DFT results

When ZrPtPd2 (P4/mmm) is calculated with vdW-DF2 (remark: without LO-TO splitting), the top zone-centre optical mode is 167 cm⁻¹.

We ran SevenNet-l3i5 (machine-learned potential) on Ca1 Mg1 O2 Rh2 (Fmmm, #69) (remark: doubtful: it relaxed to a cell whose proportions differ from the given one's by over 8%; without LO-TO splitting) and found that its top zone-centre optical mode is 644 cm⁻¹.

When ordered Mg0.4Zn0.6Se (R3m, #160) (on the lattice of Mg2Zn3S5) is calculated with PBEsol (remark: without LO-TO splitting), the top zone-centre optical mode is 395 cm⁻¹.

When CaMgAsH (P4/nmm) is calculated with r2SCAN (remark: without LO-TO splitting), the top zone-centre optical mode is 901 cm⁻¹.

We ran PBEsol on Al1 Na1 Se2 (C2/c, #15) (-0.8% biaxial strain in the (001) plane) (remark: without LO-TO splitting) and found that its top zone-centre optical mode is 409 cm⁻¹.

When F6 In2 Pd1 (Fm-3m, #225) is calculated with r2SCAN (remark: without LO-TO splitting), the top zone-centre optical mode is 586 cm⁻¹.

In the lab, unstrained SiC (3C (zinc blende), F-43m) shows a highest zone-centre phonon of 797.5 cm⁻¹ (292 K, FTIR reflectance). When 27R-SiC (R3m, #160) (-3% uniaxial strain along [1-100]) is calculated with MACE-MPA-0 (machine-learned potential) (remark: without LO-TO splitting), the top zone-centre optical mode is 879 cm⁻¹.

We ran SevenNet-0 (machine-learned potential) on Bi3 Br1 O4 (P4/mmm, #123) (remark: without LO-TO splitting) and found that its top zone-centre optical mode is 496 cm⁻¹.

We ran PET-OMat-S (machine-learned potential) on ZrCu2Ga (Fm-3m) (remark: without LO-TO splitting) and found that its top zone-centre optical mode is 205 cm⁻¹.

When GaAl6P4As3 (R3m) (-1% biaxial strain in the (11-20) plane) is calculated with r2SCAN (remark: without LO-TO splitting), the top zone-centre optical mode is 479 cm⁻¹.

We ran PET-OMAD-S (machine-learned potential) on Ir1 Ru1 Y1 (Imma, #74) (-3% biaxial strain in the (001) plane) (remark: without LO-TO splitting) and found that its top zone-centre optical mode is 262 cm⁻¹.

When Hg1 Pb1 S2 (P-4m2, #115) (at 1.5 GPa) is calculated with LDA (remark: without LO-TO splitting), the top zone-centre optical mode is 268 cm⁻¹.

When Cd3 Se1 Sn1 Te3 (R3m, #160) (on the lattice of Cd3ZnSeTe3) is calculated with PET-OMAD-S (machine-learned potential) (remark: without LO-TO splitting), the top zone-centre optical mode is 191 cm⁻¹.

We ran optB86b-vdW on TaPt2 (I4/mmm) (remark: without LO-TO splitting) and found that its top zone-centre optical mode is 177 cm⁻¹.

In the lab, Pb1 S1 (Fm-3m) at ambient pressure shows a highest zone-centre phonon of 65.04 cm⁻¹ (300 K, zone-centre TO phonon). When Pb1 S1 (P21/m, #11) (at 6 GPa) is calculated with r2SCAN (remark: without LO-TO splitting), the top zone-centre optical mode is 282 cm⁻¹.

We ran PET-OMat-S (machine-learned potential) on RbKSe5 (Cm) (remark: without LO-TO splitting) and found that its top zone-centre optical mode is 241 cm⁻¹.